Simulation summary

- chromium trifluoride [R-3c]: DFT-PBE atomic volume 12.3 Å3/atom
- ordered Ta0.5Nb0.5S4 [P422]: PET-MAD-S 1.6 (machine-learned potential) atomic volume 18.8 Å3/atom
- hafnium mononitride [P6_3/mmc], uniaxial [0001] strain of -1.2%: DFT-PBE atomic volume 11.6 Å3/atom [experiment: unstrained HfN (Fm-3m): volume 11.53 Å³/atom (diffraction)]
- Nb2V2CN3 [Imm2]: PET-MAD-S 1.6 (machine-learned potential) atomic volume 9.9 Å3/atom
- AlB5P6 [P-62m], at 6 GPa: PBE+D3(BJ) atomic volume 14.3 Å3/atom
- rock-salt lead(II) telluride [Fm-3m], uniaxial [001] strain of +2.4%: DFT-PBEsol atomic volume 34.0 Å3/atom [experiment: unstrained PbTe (Fm-3m): volume 33.36 Å³/atom (120 K, diffraction)]
- beta-lithium aluminide: DFT-PBEsol atomic volume 15.7 Å3/atom
- Fe3NiB4 [Pm]: DFT-PBEsol atomic volume 7.7 Å3/atom
- In3NSb2 [P3m1]: DFT-PBEsol atomic volume 27.5 Å3/atom
- gold [Fm-3m]: DFT-r2SCAN atomic volume 17.8 Å3/atom [experiment: volume 16.96 Å³/atom (diffraction)]
- InSbNi2O6 [R3], -2% biaxial strain in the (0001) plane: DFT-PBEsol atomic volume 10.7 Å3/atom
- GaAlNP [P3m1], +2% uniaxial strain along [0001]: DFT (LDA) atomic volume 14.9 Å3/atom
- layered LiRhO2 [R-3m]: MACE-MPA-0 (machine-learned potential) atomic volume 9.8 Å3/atom
- SiSn [Fm-3m], +0.75% biaxial strain in the (001) plane: DFT-PBE atomic volume 22.9 Å3/atom
- ordered Al0.25In0.75P [P-43m]: DFT-PBEsol atomic volume 24.0 Å3/atom
- β-tin germanium: vdW-DF-cx atomic volume 19.3 Å3/atom [experiment: Ge (Fd-3m): volume 22.63 Å³/atom (diffraction)]
- HfW4NbC6 [P3m1]: DFT-r2SCAN atomic volume 10.9 Å3/atom
- Co3NiSi8 [Pm-3m], -3% biaxial strain in the (110) plane: GFN1-xTB (tight binding) atomic volume 13.5 Å3/atom
- Cu5FBr4 [I4/mmm], at 3 GPa: GFN1-xTB (tight binding) atomic volume 18.7 Å3/atom
- GeBiSbTe4 [I-4m2]: DFT-PBE atomic volume 33.3 Å3/atom
- alpha-trisilicon tetranitride, biaxial ε_∥ = -2%, (0001) plane: GFN1-xTB (tight binding) atomic volume 11.1 Å3/atom [experiment: unstrained Si3N4 (P31c): volume 10.49 Å³/atom (diffraction)]
- CuAu-I Ga0.5Al0.5As: PET-OMat-S+D3(BJ) (machine-learned potential) atomic volume 22.9 Å3/atom
- ordered PbHgSe0.5Te1.5 [Cm], uniaxial [010] strain of +1.2%: SevenNet-0 (machine-learned potential) atomic volume 35.9 Å3/atom
- Sr3ZrTi2O9 [P4/mmm]: PET-OMAD-S (machine-learned potential) atomic volume 12.6 Å3/atom